Simulation summary

## TiSn3Se8 in P2/m, +2.25% biaxial strain in the (100) plane
PBE results
D(E) averaged from about 0.4 eV below to about 0.4 eV above E_F: 0.364 states/eV per atom

## Ta2O5 in Cmmm, +1.5% uniaxial strain along [001]
PBE results
largest O–ligand distance in the first coordination shell: 2.222 Å
average Poisson strain: -0.097 %

## CdHg₂Te₃ in Imm2, +1.2% biaxial strain parallel to (001)
PBEsol results
volume per atom: 34.7 Å³/atom

## Rb₃TiF₇ in P4/mbm, +0.5% biaxial strain parallel to (001)
PBE results
calculated minimum vertical band gap: 3.123 eV

## TiHfC2 in P63mc
PET-OMat-S (machine-learned potential) results
volume per atom: 14.0 Å³/atom

## Cd₃STe₂ in P3m1
PET-OMAD-S+D3(BJ) (machine-learned potential) results
bulk modulus: 50 GPa

## PbSe in Cmcm
r2SCAN+rVV10+SOC results
volume per atom: 28.4 Å³/atom
measured: PbSe (Fm-3m): volume = 28.67 Å³/atom (298 K, diffraction)

## 2H-CuAlO₂, pressurized to 12 GPa
PBEsol results
ε(0): 9.6
measured: CuAlO2 (R-3m) at ambient pressure: static permittivity = 9.3 (single crystal, in the basal plane, infrared reflectance and fringe fit)